{"formula": "CrVO3", "sg": "R-3", "xc": "r²SCAN+U", "maximum atomic magnetic moment μ_max [μ_B]": 2.41, "μ_0M_s [T]": 0.00, "energy by which FM order is favored over the best competing order [meV per magnetic atom]": -21.8}
{"formula": "CeN2Sc", "sg": "R-3m", "xc": "DFT-r2SCAN", "bulk modulus B0 [GPa]": 163}
{"formula": "α-bismuth monoiodide", "sg": "C2/m", "case": "gap: HSE06, wavelength: 589, thickness: 500", "xc": "r²SCAN+D4 with independent particles and HSE06's gap, where absorption reaches 1 per μm", "optical absorption edge taken at α = 1 μm⁻¹ [eV]": 1.33}
{"formula": "AcBa2CuSe4", "sg": "Cmc2_1", "xc": "r²SCAN+rVV10", "total magnetic moment per atom [μB/atom]": 0.0}
{"formula": "YbCoH3", "sg": "Pm-3m", "xc": "DFT-r2SCAN", "maximum atomic magnetic moment μ_max [μ_B]": 1.37, "μ_0M_s [T]": 0.00, "energy by which FM order is favored over the best competing order [meV per magnetic atom]": -321}
{"formula": "Cr5Na4O10", "sg": "C2/m", "xc": "DFT-r2SCAN", "volume [Å^3/atom]": 11}
{"formula": "rock-salt LaN", "sg": "Fm-3m", "xc": "DFT-r2SCAN", "volume [Å^3/atom]": 19, "measured": "volume 18.30 Å³/atom (diffraction)"}
{"formula": "CF2Sc2", "sg": "Cmce", "xc": "r²SCAN+rVV10", "volume [Å^3/atom]": 13}